When unstrained BN (hexagonal, P63/mmc) is measured, the band gap is 6.0 eV. With PBE+D2, we obtain for w-BN (P63mc) (-1.6% biaxial strain in the (11-20) plane) a calculated band gap Eg of 5.18 eV. With PBEsol, we obtain for MgBeSe2 (P3m1, No. 156) a V/N of 21.3 Å³ per atom. Calculations on B2AlP2As (P3m1) with MACE-MPA-0 (machine-learned potential) (remark: doubtful: it relaxed to a cell whose proportions differ from the given one's by over 8%) yield an E_f of -0.09 eV/atom. In the lab, CdS (F-43m) at ambient pressure shows a volume of 24.81 Å³/atom (diffraction). Calculations on zinc-blende CdS (F-43m) (at 1 GPa) with rSCAN yield a V/N of 24.8 Å³ per atom.